compound & symmetry & system & functional & theoretical minimum direct band gap [eV] & expt. \\
\hline
monoclinic WMoS$_{2}$Se$_{2}$ & Cm, #8 & +3.6% shear deformation between [010] and [001] & GW (G₀W₀@PBE) & 1.847 & WMoS2Se2 (alloy, P63/mmc): optical gap = 1.74 eV (nanostructure, UV-Vis absorbance) \\
fluorite cadmium(II) fluoride & - & - & r2SCAN & 4.233 & smallest direct gap = 8.4 eV \\